At the PBEsol+DMFT level, the (110) surface of TiMnCoGe (space group F-43m) (film thickness 6.1 Å) shows a calculated bandgap of 0.0 eV.

At the DFT-r2SCAN level, a (010)-oriented slab of PtNi2 (about 11 Å thick, with iron in place of the outermost nickel) shows a calculated bandgap of 0.0 eV.

At the DFT-HSE06 level, the (100) surface of YRu2GeSi (space group I4mm) (film thickness 4.2 Å) shows a calculated bandgap of 0.0 eV.

According to HSE03, Cu3Si (space group Pm-3m) has a calculated bandgap of 0.0 eV.

According to EV93, Si2GeSn (space group Fmm2) has a calculated bandgap of 0.2 eV.

According to DFT-HSE06, the (100) surface of Ti5ZnSb2 (space group I4/mcm) (10.4 Å film) has a calculated bandgap of 0.0 eV.

According to DFT-HSE06, a (100)-oriented slab of LaAu3Al3 (thickness t ≈ 9 Å (ordered-cell indices), Ga substitution at the outermost Al sites) has a calculated bandgap of 0.0 eV.

At the HSEsol level, the (11-20) surface of CdHgSSe (space group P3m1) (8.5 Å film) shows a calculated bandgap of 2.0 eV.

According to HSEsol, a (110)-oriented slab of gallium nitride (GaN) (approximately 8 Å thick) has a calculated bandgap of 0.2 eV.

According to DFT (LDA), the (100) surface of VMo (space group P4/nmm) (film thickness 12.2 Å) has a calculated bandgap of 0.0 eV.

According to DFT (LDA), Sc4SnSe3 (space group Cmmm) has a calculated bandgap of 0.0 eV.

According to N12, the (110) surface of Sr5AgZn4 (space group P4/mmm) (film thickness 5.4 Å) has a calculated bandgap of 0.0 eV.

According to DFT-HSE06, the (100) surface of YFeIrSi2 (space group I-4m2) (8.0 Å film) has a calculated bandgap of 0.0 eV.

According to DFT-HSE06, the (100) surface of WRhPt (space group Imm2) (film thickness 6.8 Å) has a calculated bandgap of 0.0 eV.

According to SOGGA, the (001) surface of Zr8Bi (space group I4/mmm) (film thickness 8.4 Å) has a calculated bandgap of 0.0 eV.

At the DFT-HSE06 level, lanthanum scandate (LaScO3) (space group R3c) shows a calculated bandgap of 6.0 eV. When LaScO3 (Pnma) is measured, the band gap is 6.0 eV (onset of optical conductivity).